Computed values

Li5AlO4 (space group P-4m2) by DFT-PBEsol => density 2.25 g/cm³ [lab value: Li5AlO4 (phase not stated): density 2.22 g/cm³]
K2BaVAs2 (space group C2/m) by DFT-r2SCAN => energy of formation -0.7 eV per atom
BiCdO2I (space group Cmcm) by r2SCAN+rVV10 => density 7.74 g/cm³, energy above competing phases 29 meV/atom, cohesive energy 3.37 eV/atom
Ta3V2Os3 (space group C2) by DFT-r2SCAN => volume 15 Å³ per atom
Ta2Ru5B4 (space group Pbam) by DFT-r2SCAN => density 11.97 g/cm³, energy above competing phases 69 meV/atom, cohesive energy 7.01 eV/atom, states at Fermi level 0.48 per eV per atom
La2Mn2O5 (space group Ima2) by r2SCAN+U => volume 15 Å³ per atom
MgCuP (space group Pnma) by DFT-r2SCAN => volume 15 Å³ per atom
RbPbCl3 (space group Amm2) by r2SCAN+rVV10 => energy of formation -1.8 eV per atom
LiNiO2 (space group P2_1/c) by r2SCAN+rVV10 => theoretical band gap 0.3 eV [lab value: LiNiO2 (R-3m): band gap 0.4 eV (powder)]
4H-BaMnO3 by DFT-r2SCAN => volume 13 Å³ per atom [lab value: BaMnO3 (R-3m): volume 12.93 Å³/atom (diffraction)]
NaOH (space group I4/m) by DFT-PBE => volume 12 Å³ per atom [lab value: NaOH (P21/m): volume 10.98 Å³/atom (diffraction)]
HS2O3Cl3 (space group P1), NM calculation by r2SCAN+D4 => theoretical band gap 2.8 eV